DD-PBE0 run on Ga6Al2As7Sb in Pmm2, neutral As vacancy (site 2 of 4), 32-atom cell (remark: doubtful) finished: net spin magnetisation per cell = 0.000 μB, largest single-site spin moment (m_max) = 0.000 μB
PBEsol run on ScMnPt2 in P4/mmm, neutral Mn-on-Sc antisite, 32-atom cell finished: D(E) averaged from about 0.4 eV below to about 0.4 eV above EF = 0.497 states/eV per atom, spin polarization P close to the Fermi level = -60.03 %, net spin magnetisation per cell = 36.23 μB, largest single-site spin moment (m_max) = 3.933 μB
r²SCAN run on In5Al2Sb7 in P1 finished: a-axis lattice constant = 4.557 Å, lattice constant b = 4.558 Å, lattice parameter c = 26.19 Å
r²SCAN run on Hf2TiMoN2 in Amm2 finished: formation enthalpy = -1.15 eV atom⁻¹
LDA run on chalcopyrite AgAlSe2 in I-42d finished: calculated largest energy gap near the Fermi level = 1.005 eV, calculated HOMO-LUMO gap = 1.005 eV [lab value: band gap = 2.55 eV]
HSE06 run on WSTe in P1 finished: calculated largest energy gap near the Fermi level = 0.898 eV, calculated HOMO-LUMO gap = 0.898 eV
r2SCAN+SOC run on Ca2Au2Al(100) slab in C2/c, 19.7 Å thick layer finished: D(E) averaged from about 0.2 eV below to about 0.2 eV above EF = 0.515 states/eV per atom
PET-OMat-S (machine-learned potential) run on L21 TiPd2In finished: GH = 19.51 GPa, E_VRH = 55.89 GPa, stiffness matrix element C11 = 139.6 GPa, stiffness matrix element C12 = 136.9 GPa, stiffness matrix element C44 = 58.86 GPa, Poisson's ratio (Hill) = 0.432
r²SCAN run on RhCu2Al3 in P-3m1 finished: a-axis lattice constant = 4.184 Å, lattice parameter c = 5.159 Å, density ρ = 6.600 g/cc, mean nearest-neighbour distance = 2.549 Å, separation of the closest pair of atoms = 2.535 Å
vdW-DF3-opt1 run on V2NiCu in P4/mmm finished: D(E) averaged from about 0.4 eV below to about 0.4 eV above EF = 1.042 states/eV per atom
r²SCAN run on Mg6CuZn(100) slab in I4/mmm, 6.6 Å thick layer finished: electron work function = 3.83 eV
r2SCAN+D3(BJ) run on In4Ga4SeTe7 in Pm, Ge atom occupying a Ga lattice site (site 2 of 4), 1/8 substitution finished: substitution energy = 1.41 eV